Simulation summary

According to PET-MAD-S 1.6 (machine-learned potential), Zr_Hf (next to 3 C and 3 N) in rhombohedral Hf2CN (R-3m) (biaxial ε_∥ = -0.5% in (0001) ({111} in cubic indices), 1/16 substitution) has a substitution energy of 0.00 eV. According to PBEsol, the (001) face of MoAlB MAB phase (t_film = 6.2 Å) has a vacuum work function of 4.50 eV. According to LDA, V_Ru^{0} in orthorhombic SrRuO3 (SRO) (Cmcm) (30 atoms per supercell) has a mean radial shift ⟨Δr⟩ of the defect's first neighbours (negative if inward) of 0.244 Å and a max. displacement of host atoms of 0.356 Å. At the PBEsol level, trigonal Ta4CrW3N8 (P3m1) shows an E_form of -0.86 eV/atom. According to LDA, the (110) face of cubic TiCo2Mn (Fm-3m) (t_film = 6.0 Å) has a nearest-neighbor distance averaged over all atoms of 2.379 Å, a height difference between the highest and lowest nuclei in the film of 4.174 Å and a min. internuclear distance of 2.305 Å. At the LDA level, a film, in (10-10) orientation, of Zn (zinc) (roughly 12 Å in thickness, outermost Zn sites occupied by Ag) shows a mean density of states in a window of roughly ±0.2 eV centred on E_F of 0.349 states/eV per atom. According to PBEsol, triclinic PbGeSi10 (P1) has a density of 3.606 g/cm3 and a nearest-neighbor distance averaged over all atoms of 2.379 Å. Experiment gives undoped NbFeSb (F-43m) a band gap of 0.41 eV (room-temperature FTIR reflectance). According to PBE, a neutral Cu interstitial in NbFeSb (F-43m) (24-atom cell) (remark: doubtful: the moment doesn't fit the electron count, so bands are partly filled on this k-mesh) has a calculated maximum gap around the Fermi energy of 0.368 eV and a calculated electronic gap between occupied and empty levels of 0.000 eV. At the PBEsol level, Pb_Li in tetragonal LiAgF2 (I-42d) (1 in every 8 substituted) (remark: doubtful: it includes the strain energy of another functional's geometry) shows a substitution energy of 2.61 eV. According to WC, the (100) face of orthorhombic ordered GaAs0.4Sb0.6 (Imm2) (t_film = 6.3 Å) has an E_vac − E_VBM of 4.75 eV. At the LDA level, Bi_Te in rhombohedral AgAlTe2 (silver aluminum telluride) (R-3m) (1 in every 14 substituted) shows a mean density of states in a window of roughly ±0.4 eV centred on E_F of 0.368 states/eV per atom. At the PET-OMAD-S (machine-learned potential) level, monoclinic SnGe2N4 (P21/m) shows an E_form of -0.03 eV/atom. At the PBEsol level, monoclinic HfGeO4 (hafnium germanate) (P2/c) shows a min. internuclear distance of 1.887 Å. At the LDA level, monoclinic TiSn2S6 (C2/m) shows a softest optical mode frequency at q = 0 (negative if unstable) of -107.6 cm⁻¹. According to PBEsol, monoclinic In2ScGaZn2O8 (Pm) has an average volume per atom of 12.1 Å3/atom. According to r²SCAN, As_C in hexagonal Si2GeC (P63mc) (1 in every 8 substituted) has a mean density of states in a window of roughly ±0.4 eV centred on E_F of 0.136 states/eV per atom. At the PBEsol level, Zn3Cd5S4Se2Te2 (Cm) (remark: doubtful: the gap is so narrow that the bands may be inverted) shows a m_h* (harmonic average over directions) of 0.179 mₑ. At the r²SCAN+D3(BJ) level, a neutral Mg interstitial in MgCdSn2O6 (R3) (40-atom cell, from the pure elements) (remark: doubtful: it includes the strain energy of another functional's geometry) shows a formation energy E_f of 0.30 eV. At the PBEsol level, orthorhombic ordered Ca3Si0.75Ge0.25O (Pmm2) shows an E_form of -1.57 eV/atom. At the PET-OMat-S (machine-learned potential) level, a neutral Li interstitial in Ta2Si3C5 (R3m) (40-atom cell, from the pure elements) shows a formation energy E_f of 0.05 eV. According to r²SCAN+rVV10, trigonal ScGe2GaTe5 (P3m1) has a mean density of states in a window of roughly ±0.4 eV centred on E_F of 0.308 states/eV per atom. According to PBEsol, the (11-20) face of hexagonal CaCuP (P63/mmc) (t_film = 4.0 Å) has an electron affinity of 2.90 eV. At the PBE+D3(BJ) level, SnGeSb4Te8 (Cm) shows an average volume per atom of 31.0 Å3/atom. At the PBEsol level, the (001) face of monoclinic TiAl (titanium aluminide) (C2/m) (t_film = 13.0 Å) shows a mean density of states in a window of roughly ±0.2 eV centred on E_F of 0.867 states/eV per atom.